| Formula | Space group | Case | Functional | Remark | Result | expt. |
|---|---|---|---|---|---|---|
| Ga$_{6}$C$_{3}$N$_{2}$ | R$\bar{3}$m | - | PBEsol | - | bulk modulus K 154 GPa | - |
| BaLaFeTaO$_{6}$ | I$\bar{4}$ | -2.4% axial strain along [100] at fixed cross-section | HSE06 | - | max. atomic spin moment m$_{s}$ 3.653 Bohr magnetons | - |
| sodium uranate(V) | Pm$\bar{3}$m | - | PBEsol | doubtful | max. atomic spin moment m$_{s}$ 0.826 Bohr magnetons | NaUO3 (Pnma): ordered moment 0.2 μB (for U, low-temperature neutron powder diffraction) |
| Sr$_{3}$NiO$_{4}$ | R$\bar{3}$c | - | MACE-MPA-0 (machine-learned potential) | - | G$_{H}$ 43.31 GPa; Hill Young's modulus E$_{H}$ 110.9 GPa; elastic stiffness coefficient c$_{11}$ 151.2 GPa; elastic stiffness coefficient c$_{12}$ 60.69 GPa; elastic stiffness coefficient c$_{13}$ 50.63 GPa; elastic stiffness coefficient c$_{33}$ 134.8 GPa | - |
| Mo$_{4}$S$_{2}$Se$_{5}$Te | P3m1 | - | r2SCAN+rVV10 | - | volume 21 Å^3/atom | - |
| PtNb$_{2}$S$_{6}$ | P$\bar{1}$ | C2/m-ordered | rev-vdW-DF2 | - | volume 19 Å^3/atom | - |
| K3Li2Nb5O15 | P4/mbm | +3% biaxial strain in the (110) plane | r2SCAN | - | electron band mass 0.55 m0 | - |
| ordered ScSe$_{0.2}$S$_{0.8}$ | Immm | -0.5% strain applied along the [100] axis | r2SCAN | - | volume 18 Å^3/atom | - |
| HfMn3Li8 | P3m1 | - | MACE-MPA-0 (machine-learned potential) | not the ground state | wavenumber of the lowest-lying optical phonon at the Brillouin zone centre (negative if imaginary) -49.54 cm^-1 | - |
| ZnAl$_{2}$GeO$_{6}$ | P$\bar{3}$m1 | - | rev-vdW-DF2 | - | elastic stiffness coefficient c$_{44}$ 29.81 GPa; polycrystalline Poisson's ratio ν (Hill average) 0.253 | - |
| Sr$_{2}$AgBi | P4/mmm | initial space group P4/mmm, form 2 | PET-OMAD-S (machine-learned potential) | - | energy relative to the P4/mmm (form 1) phase -51.74 meV per atom | - |
| C$_{4}$H$_{2}$N$_{10}$O$_{7}$ | Pc | at p = 3 GPa | HSE06+D3(BJ) | doubtful: the cell isn't fully relaxed | volume 10 Å^3/atom | C4H2N10O7 (Pc) at ambient pressure: volume 10.80 Å³/atom (173 K, diffraction) |